DFT results

Q: What does r2SCAN give for MgAs4 [P21/c]?
A: The volume is 23 Å³/atom.
As measured, MgAs4 (P41212) has a volume of 22.91 Å³/atom (diffraction).

Task: estimate the PBEsol result for monoclinic Gd1 P5 [P2_1/m].
Answer: magnetic moment 1.2 μB/atom

Q: What does vdW-DF3-opt2 give for the (100) face of tetragonal Ag1 Ga2 Sc2 [P4/mbm] (13.4 Å film)?
A: The density of states within about 0.2 eV of the Fermi level is 0.904 states/eV per atom.

Task: estimate the PBEsol result for L12 PuPd3.
Answer: formation energy -0.1 eV/atom

Task: estimate the r2SCAN result for monoclinic Co1 Rh1 Se4 Ti1 [Cm].
Answer: volume 19 Å³/atom

Q: What does r2SCAN give for the (100) face of tetragonal Ba1 F5 I1 Pb2 [P4/nmm] (9.0 Å film)?
A: The ionization potential is 6.5 eV.

Q: What does LDA give for the (101) face of tetragonal B2 Mo2 V1 [P4/mbm] (5.5 Å film)?
A: The density of states within about 0.2 eV of the Fermi level is 0.580 states/eV per atom.

Task: estimate the MACE-MPA-0 (machine-learned potential) result for FeNi6 [R-3] (remark: without LO-TO splitting).
Answer: highest zone-center phonon 248 cm-1